Computed values

ordered InSe₀.₅S₀.₅ [P3m1], two-dimensional (2D) nanosheet, 3 ML | PBE+D3(BJ) | mean nearest-neighbour distance 2.598 Å | thickness d from the bottommost to the topmost atom 21.61 Å | mean spacing of neighbouring layers 8.165 Å
MoW₂N₃ [P31c], vanadium replacing W (site 1 of 2), 1-in-12 replacement | PBEsol | electronic DOS in a window of about ±0.4 eV centered on the Fermi energy 0.522 states/eV per atom
Ca₃BN₃ [P4/mmm], neutral v_Ca (6-fold site), 28-atom supercell, referenced to the pure elements | r2SCAN (remark: doubtful: it includes the strain energy of another functional's geometry) | E_form 5.35 eV
ordered W₀.₅Mo₀.₅Se₁.₅Te₀.₅ [P3m1], P_Te, 1-in-4 replacement | rev-vdW-DF2 (remark: doubtful: the moment doesn't fit the electron count, so bands are partly filled on this k-mesh) | net spin magnetisation per cell 0.628 μB | maximum local spin moment 0.095 μB
BaTi₂As₂O [P4/mmm] | PBE | electronic DOS in a window of about ±0.4 eV centered on the Fermi energy 0.587 states/eV per atom
ordered Li₂Se₀.₅S₀.₅ [P4/mmm] | GW (G0W0@PBEsol) | calculated band-gap energy 4.43 eV
AlInO₃ [P6₃/mmc], (10-10) facet, 5.6 Å thick film | MACE-MPA-0 (machine-learned potential) | surface formation energy 0.75 J/m2
Pb5S4Se [C2/m], neutral S vacancy (site 2 of 2), 30-atom cell, from the pure elements | PBEsol | E_form 2.10 eV
HfTaNbC₃ [Imm2], (010) facet, 4.5 Å thick film | r2SCAN | vacuum work function 3.10 eV
NbMoS2Se2 [P-6m2], neutral Mo-on-Nb antisite, 24-atom cell | GFN1-xTB (tight binding) | electronic DOS in a window of about ±0.4 eV centered on the Fermi energy 0.480 states/eV per atom
Zn₃STe₂ [P3m1], (11-20) facet, 6.2 Å thick film | rSCAN | E_vac − E_CBM 3.66 eV
beta-gallium oxide | PBE | average volume per atom 11.0 Å³ per atom; vs experiment: volume = 10.44 Å³/atom (273 K, diffraction)
platinum disulfide (PtS₂), two-dimensional (2D) nanosheet | HSE06 | E_vac − E_CBM 4.34 eV
monoclinic gallium(III) sulfide, (010) facet, 6.6 Å thick film | PBE | E_vac − E_CBM 4.14 eV
rutile ruthenium dioxide, (100) facet, 11.2 Å thick film | AM05 | electronic DOS in a window of about ±0.2 eV centered on the Fermi energy 0.594 states/eV per atom
PbSiGe₂ [P1], neutral Hᵢ, 32-atom supercell, referenced to the pure elements | PBE (remark: doubtful: it relaxed to a cell whose proportions differ from the given one's by over 8%) | E_form 0.94 eV